DFT results

[PET-OMat-S+D3(BJ) (machine-learned potential)] monoclinic Sc2InGaS6 (#6): average volume per atom = 23.0 Å³/atom
[WC] hexagonal MgZnAl (#189): formation energy from the elements = -0.06 eV/atom
[HSE03] L12 trinickel silicide: wavenumber of the lowest-lying optical phonon at the Brillouin zone centre (negative if imaginary) = 205.8 cm-1
[GGA-PBEsol] orthorhombic Hg4SSeTe2 (#38): average volume per atom = 30.7 Å³/atom
[r²SCAN+SOC] Cd4STeSe2 (Pc) (remark: doubtful: it includes the strain energy of another functional's geometry): mixing enthalpy with respect to Pmn21 Cd4SSe3 and Pmn21 Cd4STe3 = 5.394 meV atom⁻¹
[HISS] Ga2Al2P3Sb (Cmm2): hole effective mass (harmonic mean over directions) = 0.253 mₑ, Voigt–Reuss–Hill shear modulus = 51.62 GPa, E_Hill = 128.6 GPa, maximum phonon frequency at Γ (simulation cell) = 427.0 cm-1, Hill-averaged Poisson ratio = 0.245, Vickers hardness HV from an empirical formula = 7.795 GPa
[GGA-PBEsol] tetragonal NbIr (#123), +0.8% biaxial strain in the (110) plane: average volume per atom = 15.6 Å³/atom; vs expt.: unstrained NbIr (P4/mmm): volume 15.67 Å³/atom (diffraction)
[GGA-PBEsol] tetragonal CuGaCl4 (#82), -1% biaxial strain in the (001) plane (remark: without LO-TO splitting): maximum zone-center phonon frequency (no LO-TO splitting) = 352 cm-1
[M11-L] cubic Li3VSe4 (#215): theoretical band gap = 1.86 eV
[r²SCAN-L] cubic ScNi (#221): DOS within ~0.2 eV of EF = 0.689 states/eV per atom, Fermi velocity averaged over the Fermi surface = 5.751 10⁵ m/s
[GGA-PBEsol] rhombohedral RbInO2 (#160): formation energy from the elements = -1.58 eV/atom
[HSEsol] rhombohedral Pb3ZnSe3Te (#160) (remark: doubtful: this method may have relaxed the cell to another structure than the given one): theoretical band gap = 0.51 eV
[HSE] Nb3Se2 (I4/mmm): DOS within ~0.2 eV of EF = 0.297 states/eV per atom
[PBEsol+SOC] rhombohedral ScFeB2O6 (#148) (remark: not the ground state): highest spin magnetic moment among all atomic sites = 4.049 μB, maximum absolute site-resolved orbital moment m_orb = 0.018 μB
[HSEsol] orthorhombic GaAlB2Sb4 (#38): theoretical Eg (direct) = 0.519 eV
[r²SCAN] Sr4SbBiO (I4mm) (remark: doubtful: two programs disagree under PBEsol): static dielectric constant κ = 17.7
[HSE] monoclinic YSc2In3Te4S2 (#5): hole effective mass (harmonic mean over directions) = 0.327 mₑ
[LDA] YHBrI (P63mc): formation energy from the elements = -1.73 eV/atom
[PET-OMAD-S (machine-learned potential)] orthorhombic Al2STe2 (#44) (remark: without LO-TO splitting): maximum zone-center phonon frequency (no LO-TO splitting) = 458 cm-1
[HSE] MnGa4 (Im-3m), at 4 GPa: DOS within ~0.4 eV of EF = 0.205 states/eV per atom, maximum phonon frequency at Γ (simulation cell) = 354.7 cm-1, highest spin magnetic moment among all atomic sites = 2.732 μB; vs expt.: MnGa4 (Im-3m): ordered moment 0.8 μB (for Mn, at 1.5 K, by neutron powder diffraction, on a polycrystal)
[vdW-DF2] Mg2GeO4 (Fd-3m), +3% uniaxial strain along [001] (remark: without LO-TO splitting): maximum zone-center phonon frequency (no LO-TO splitting) = 667 cm-1; vs expt.: unstrained Mg2GeO4 (Fd-3m): highest zone-centre phonon 777 cm⁻¹ (powder, Raman)
[r²SCAN+D4] BaMg2As2O8 (R-3), at 3 GPa: wavenumber of the lowest-lying optical phonon at the Brillouin zone centre (negative if imaginary) = 100.8 cm-1, one-third of the trace of the high-frequency dielectric tensor = 3.080, orientationally averaged refractive index in the long-wavelength limit = 1.755, birefringence n∥ − n⊥ relative to the optic axis = -0.019
[r²SCAN] monoclinic HfSn3S6Se2 (#12): unit-cell parameter a = 12.82 Å, lattice constant b = 7.512 Å, lattice parameter c = 7.395 Å, mass density = 5.000 g/cm^3, avg. NN distance rNN = 2.591 Å, angle between the a and c axes of the conventional cell = 124.4 degrees
[GGA-PBEsol] BaNiO3 (P63mc) (remark: doubtful): one-third of the trace of the high-frequency dielectric tensor = 6.335, orientationally averaged refractive index in the long-wavelength limit = 2.517
[HSE] Al3BAs3Sb (P3m1), on the lattice of Al3BP3Sb: theoretical band gap = 0.00 eV
[GGA-PBEsol] D022 VAl3 (I4/mmm), +0.5% biaxial strain in the (110) plane (remark: without LO-TO splitting): maximum zone-center phonon frequency (no LO-TO splitting) = 394 cm-1
[r²SCAN] tetragonal PdNi4Zn5 (#123): bulk resistivity at room temperature = 4.6 μΩ·cm
[PET-OMAD-S (machine-learned potential)] hexagonal WMoSi2 (#187): wavenumber of the lowest-lying optical phonon at the Brillouin zone centre (negative if imaginary) = 154.9 cm-1
[HSE] tetragonal SnGeO2 (#99), -3% biaxial strain in the (001) plane: theoretical band gap = 1.01 eV
[PET-OMAD-S (machine-learned potential)] hexagonal Be5Hf (#191): formation energy from the elements = -0.23 eV/atom
[r²SCAN] HfZrSn2O8 (C2): formation energy from the elements = -2.75 eV/atom
[r²SCAN] monoclinic InGaN2 (#10): formation energy from the elements = 0.02 eV/atom